Calculated properties

MgSnO3 [Cmcm] | DD-r2SCANH | computed bandgap energy: 5.19 eV; vs lab value: MgSnO3 (phase not stated): optical gap 3.38 eV (film, direct allowed, spray-deposited from 1:1 Mg:Sn solution, annealed at 500 C, Tauc plot)
V2WMo [Fm-3m, No. 225], under 3 GPa | v2-sregTM | computed bandgap energy: 0.00 eV
La2Co4SbAs3 [Amm2] | PBEsol+SOC | computed bandgap energy: 0.00 eV
CaAlSnH [P3m1] | mTASK | computed bandgap energy: 1.24 eV
NaMgBN2 [I-4m2, No. 119], [001] axis strained uniaxially by -0.75% | ωB97X | computed bandgap energy: 7.34 eV
Ca2PtCu3 [R-3m, No. 166] | r2SCAN+SOC | computed bandgap energy: 0.00 eV
ZnAl2O4 spinel [Fd-3m], -3% biaxial strain in the (110) plane, other dimensions held | SCAN0 | computed bandgap energy: 7.53 eV
TaMoZn4 [F-43m, No. 216], in the unit cell of ZrMoZn4 | r²SCAN | computed bandgap energy: 0.00 eV
SrNi2P2 [I4/mmm, No. 139] | DFT-LDA (remark: doubtful: it relaxed to a cell whose proportions differ from the given one's by over 8%) | computed bandgap energy: 0.00 eV; vs lab value: SrNi2P2 (phase not stated): band gap 0 eV (a metal, no gap)
ZrSi2Ge [I4/mmm, No. 139] | HSE | computed bandgap energy: 0.00 eV
Cs2SnCl2I2 [I4/mmm, No. 139], +1.6% isotropic strain within the (100) plane | HSE | computed bandgap energy: 2.18 eV; vs lab value: unstrained Cs2SnCl2I2 (I4/mmm): optical gap 2.62 eV
CdTiO3 [R3c, No. 161] | GW (G₀W₀@HSE06) | computed bandgap energy: 4.33 eV; vs lab value: CdTiO3 (phase not stated): band gap 2.8 eV